Calculated properties

formula & symmetry & case & method & volume [Å³ per atom] & measured \\
\hline
Ti2HfZrO8 & P-1 & (001) biaxial strain, ε = -1% & CHGNet 0.3.0 (machine-learned potential) & 11.7 & - \\
Ni4WNb3Si4 & Pm & - & PBEsol & 13.0 & - \\
ordered GaTe0.5Se0.5 & R3m & (0001) biaxial strain, ε = -2% & SevenNet-0+D3(BJ) (machine-learned potential) & 26.2 & - \\
1T-hafnium diselenide & P-3m1 & - & r²SCAN+rVV10 & 25.2 & - \\
ScBAlN3 & P3m1 & - & PBEsol & 8.3 & - \\
rock-salt InAs & Fm-3m & - & LDA & 22.2 & InAs (F-43m): volume 27.79 Å³/atom (diffraction) \\
ReCrS4 & P2/m & - & PBEsol & 14.6 & - \\
rhombohedral Sb & R-3m & - & LDA & 28.9 & volume 30.20 Å³/atom (diffraction) \\
NbTaLi2O6 & R3 & under an applied pressure of 2.5 GPa & PBE & 11.2 & - \\
copper(II) stannate (CuSnO3) & R32 & - & MACE-MPA-0 (machine-learned potential) & 11.7 & - \\
ordered Sn0.25Ge0.375Si0.375 & Cm & +0.5% uniaxial strain parallel to [100] & PET-MAD-S 1.6 (machine-learned potential) & 24.7 & - \\
Ga3InSe2S2 & P3m1 & under an applied pressure of 2 GPa & PBE+D3(BJ) & 23.0 & - \\
Mg5In & R32 & - & PW91 & 23.0 & - \\
GaInO3 & R3m & - & MACE-MPA-0 (machine-learned potential) & 12.3 & GaInO3 (P63/mmc): volume 11.42 Å³/atom (diffraction) \\
InSc2YN4 & P2/m & -0.5% uniaxial strain parallel to [001] & r2SCAN & 12.5 & - \\
wurtzite indium(III) phosphide & - & - & PBE & 26.4 & InP (F-43m): volume 25.41 Å³/atom (diffraction) \\
Ti3SrSn2O9 & Cmmm & under an applied pressure of 4 GPa & PBE & 12.0 & - \\
copper (Cu) & - & (110) biaxial strain, ε = +3% & PBE & 12.4 & unstrained Cu (Fm-3m): volume 11.81 Å³/atom (diffraction) \\
KLiSO & P3m1 & - & LAK & 20.4 & - \\
CoRu2 & P-62m & - & PBE & 12.7 & - \\
Zn6MgO7 & C2/m & - & LDA & 9.2 & - \\
PtFeO3 & Cmcm & under an applied pressure of 4 GPa & MACE-MPA-0 (machine-learned potential) & 10.6 & - \\
Zn2Hg2Cd3Te7 & R3m & (0001) biaxial strain, ε = +0.75% & PBE & 34.8 & - \\
ordered ZnSe0.5Te0.5 & R3m & - & PET-OMAD-S (machine-learned potential) & 25.2 & - \\